Simulation summary

SnC$_{11}$ (P$\bar{6}$m2, no. 187)
functional: DFT (LDA)
calculated band gap: 0.0 eV

MoCr$_7$N$_8$ (Cm, no. 8), -0.75% biaxial strain in the (001) plane
functional: DFT-PBE
remark: doubtful
lattice constant a: 9.430 Å
lattice constant b: 5.446 Å
lattice constant c: 5.206 Å
density: 7.105 g/cm³
strain normal to the (001) plane: 0.484 %

AlRhIr (P3m1, no. 156)
functional: MACE-MPA-0 (machine-learned potential)
volume: 14 Å³ per atom

AsBr2GeK (P-6m2, #187), under 1.5 GPa
functional: DFT-PBEsol
density of states within about 0.2 eV of the Fermi level: 1.196 states/eV per atom

δ′-niobium mononitride (P6$_3$/mmc, no. 194), +1.6% uniaxial strain along [1-100], other dimensions held
functional: DFT (r2SCAN)
calculated band gap: 0.0 eV
experimental value: unstrained NbN (phase not stated): band gap = 0 eV (a metal, no gap)

WMoN2 (P63/mmc)
functional: DFT-PBE
density of states within about 0.4 eV of the Fermi level: 0.399 states/eV per atom
energy relative to the P3m1 order with 12% unlike pairs: 36.05 meV/atom

wurtzite gallium(III) phosphide (P6$_3$mc, no. 186), -0.5% biaxial strain in the (0001) plane
functional: HSE06@PBE
calculated band gap: 2.1 eV
experimental value: GaP (wurtzite, P63mc): band gap = 2.13 eV (nanostructure, 4 K)

GeHgSTe (P4/mmm, no. 123)
functional: DFT (r2SCAN)
volume: 24 Å³ per atom

Pb$_2$CoMnY$_2$ (P$\bar{4}$m2, no. 115)
functional: RPBE
volume: 24 Å³ per atom

In2GaNAs2 (Imm2)
functional: DFT-PBEsol
formation energy: 0.0 eV per atom

gallium(III) nitride (Fmm2, no. 42)
functional: GW (G0W0@PBE)
calculated band gap: 1.7 eV
experimental value: GaN (hexagonal (C6v)): band gap = 3.5 eV (single crystal, direct)

rutile-type zirconium oxide, +0.5% biaxial strain in the (001) plane
functional: MACE-MPA-0+D3(BJ) (machine-learned potential)
volume: 13 Å³ per atom
experimental value: unstrained ZrO2 (P21/c): volume = 11.74 Å³/atom (diffraction)

titanium(IV) sulfide, freestanding sheet, on the lattice of ZrS2
functional: DFT-PBEsol
lowest optical phonon at the zone centre (negative if imaginary): -62.15 cm⁻¹

ZnCdMgTe$_3$ (P3m1, no. 156)
functional: WC
calculated smallest direct gap: 1.121 eV

Al$_2$YLaO$_6$ (R32, no. 155)
functional: DFT (LDA)
lattice constant a: 5.268 Å
lattice constant c: 12.74 Å
density: 6.144 g/cm³
mean distance to the nearest neighbour: 1.968 Å

NaRb3H4 (Pmmm)
functional: DFT (LDA)
electron effective mass: 0.42 electron masses